Calculations on VNb3O8 (space group Cmmm, #65) (under uniaxial strain of -1% in the [010] direction) with DFT-r2SCAN (remark: not the ground state) yield a magnetic moment of 0.3 μB/atom.
Calculations on Al6Cu2Ir (space group I4/mmm, #139) (pressurized to 3 GPa) with DFT (LDA) yield a lattice constant a of 4.022 Å, a lattice constant c of 17.12 Å, a density of 5.771 g/cm³, a mean distance to the nearest neighbour of 2.458 Å and a mean distance from the Ir site to its 8 nearest neighbours of 2.488 Å.
With HSE06@PBE, we obtain for Cs2PbSnCl6 (space group P4/m) (-3% uniaxial strain along [110], other dimensions held) a calculated band gap of 1.8 eV.
Calculations on SnSi7 (space group P-43m) (+1.5% uniaxial strain along [110], other dimensions held) with GFN1-xTB (tight binding) yield a calculated band gap of 0.0 eV.
With DFT-r2SCAN, we obtain for a two-dimensional crystal of moly disulfide (+1.5% uniaxial strain along the shortest lattice vector) (remark: without LO-TO splitting) a highest zone-center phonon of 467 cm-1.
Calculations on CsCl-type LiAg (space group Pm-3m) (+1% uniaxial strain along [110]) with r2SCAN+D4 yield a volume of 15 Å³/atom. As measured, unstrained LiAg (Pm-3m) has a volume of 15.90 Å³/atom (diffraction).
Calculations on a two-dimensional crystal of ordered Hf0.5Zr0.5S2 (uniaxially strained in-plane by +2%, normal to a shortest lattice vector) with GLLB-SC (remark: doubtful) yield an electron effective mass of 0.51 m_e.
Calculations on alpha-stannous selenide (+2.4% equibiaxial strain in (100), other strain components zero) with DFT-PBEsol yield a hole mass (harmonic mean over directions) of 0.310 m_e. Measurements on unstrained SnSe (orthorhombic Pnma (layered, black-phosphorus-like)) find a hole mass of 0.2 m_e (Shubnikov-de Haas oscillations).
With MACE-MPA-0 (machine-learned potential), we obtain for palladium (space group R-3m, #166) a lowest optical phonon at the zone centre (negative if imaginary) of 64.54 cm⁻¹.
With DFT-PBE, we obtain for Ba2CrMnO6 (space group P-3m1) (+2% biaxial strain in the (0001) plane) a volume of 14 Å³/atom.
With DFT-PBEsol, we obtain for Ag3Ni (space group P4/mmm, #123) (under uniaxial strain of -0.5% in the [110] direction) a lowest optical phonon at the zone centre (negative if imaginary) of 93.32 cm⁻¹.
Calculations on Ga3As2Sb (space group I-4m2, #119) with DFT-r2SCAN yield an elastic Debye temperature of 316.2 K.